Simulation summary

| Compound | Symmetry | Method | Remark | Heat of formation [eV/atom] | experiment |
|---|---|---|---|---|---|
| ordered Ge1.5Si1.5N4 | Cc, monoclinic | r²SCAN | doubtful: it includes the strain energy of another functional's geometry | -0.71 | - |
| W2MoSiGe5 | C2, monoclinic | LAK | doubtful: it includes the strain energy of another functional's geometry | 0.19 | - |
| skutterudite rhodium triantimonide | - | optB88-vdW | doubtful: it includes the strain energy of another functional's geometry | -0.18 | formation enthalpy -135.2 kJ/mol (powder, high-temperature direct synthesis calorimetry) |
| ordered In0.5Ga0.5Se | Pm, monoclinic | PET-OMat-S+D3(BJ) (machine-learned potential) | - | -0.50 | - |